MACE-MPA-0 (machine-learned potential) gives ordered In0.75Al0.25N (P3m1, #156) a single-crystal elastic constant C44 of 54.23 GPa, a ν_H of 0.304, a Vickers hardness (empirical model) of 8.875 GPa, an aggregate compressional wave velocity V_P of 5.891 km/s, a v_t (polycrystal) of 3.124 km/s and a Debye temperature from elastic constants of 424.0 K.

In the lab, AgF (Fm-3m) shows a density of 7.076 g/cm³ (293 K). r2SCAN+D3(BJ) gives AgF (I4/mmm, #139) a mass per unit volume of 6.972 g/cm^3, an average nearest-neighbor distance of 2.370 Å, a unit cell dimension a of 3.346 Å, a lattice parameter c of 10.79 Å and an Ag-site bond distance averaged over the first neighbor shell of 2.370 Å.

revTPSS predicts that Li2Hf2O5 (P4/mmm, #123) has a m_h* (harmonic average over directions) of 1.687 m0.

DFT (PBEsol) predicts that TaNbVN3 (P3m1, #156) (external pressure of 8 GPa) has a volumetric strain of -2.186 %.

DFT (PBE) gives Tl6PSbO6 (Cm, #8) a formation energy per atom of -0.99 eV per atom.

Measurements on AlN (P63mc) find a Poisson's ratio of 0.24 (ceramic, 298 K, hot-pressed). DFT (LDA) gives AlN (P-6m2, #187) a single-crystal elastic constant C33 of 46.37 GPa, a single-crystal elastic constant C44 of 41.65 GPa and a ν_H of 0.302.

Experimentally, unstrained FeCO3 (calcite type, R-3c) has an ordered moment of 5 μB (for Fe, neutron diffraction). DFT (r2SCAN) predicts that siderite (FeCO3) (R-3c) (+1% biaxial strain in the (11-20) plane) has a DOS within ~0.2 eV of E_F of 0.827 states/eV per atom, a spin polarization around the Fermi energy of -100 % and a largest local spin magnetic moment μ_spin of 3.673 μB.

PET-MAD-S 1.6 (machine-learned potential) gives FeB-type YPt (uniaxial [001] strain of +1.2%) a cell volume per atom of 22.1 Å³ per atom.

PBE+D3(BJ) predicts that In2Ga6Se5S3 (P3m1, #156) (uniaxial [11-20] strain of +1.6%) has a conduction-band effective mass of 0.12 m0.

WC gives a 2D sheet of SnS2 (uniaxial strain ε_xx = -0.8%, x ∥ shortest lattice vector) an E_vac − E_CBM of 5.24 eV.

rVV10 gives NiO8ICl (R3) a total magnetic moment per atom of 0.18 μ_B/atom.

When YZn (Pm-3m) is measured, the bulk modulus is 64.2 GPa (single crystal, from single-crystal elastic constants). DFT (PBEsol) gives B2 YZn (Pm-3m, #221) a bulk modulus of 67 GPa.

When Cu (Fm-3m) is measured, the C44 is 74.64 GPa (fcc, 300 K, electromagnetic acoustic resonance). DFT (PBE) predicts that Cu has a single-crystal elastic constant C44 of 87.32 GPa.

DFT (PBEsol) predicts that Al4AsSb3 (Cm) (-0.75% biaxial strain in the (010) plane) has a unit cell dimension a of 14.06 Å, a b of 4.302 Å, a lattice parameter c of 7.346 Å, a mass per unit volume of 4.160 g/cm^3, an average nearest-neighbor distance of 2.559 Å and a shortest Al–neighbor distance in the first coordination shell of 2.463 Å.

SevenNet-0 (machine-learned potential) gives InGaSe3 (R3c, #161) a cell volume per atom of 25.6 Å³ per atom.

r2SCAN+rVV10 gives Sn4GeSi7 (Cm, #8) (uniaxial ε_[010] = +2%, ε_⊥ = 0) a DOS within ~0.4 eV of E_F of 0.089 states/eV per atom.